| formula | symmetry | method | atomic volume [Å^3/atom] | expt. |
|---|---|---|---|---|
| Cs2Li4Ac2BiSb3 | Cm, no. 8 | r2SCAN | 34.4 | - |
| ZrW2 | P63/mmc, no. 194 | HSE06 | 18.4 | ZrW2 (Fd-3m): volume 18.36 Å³/atom (diffraction) |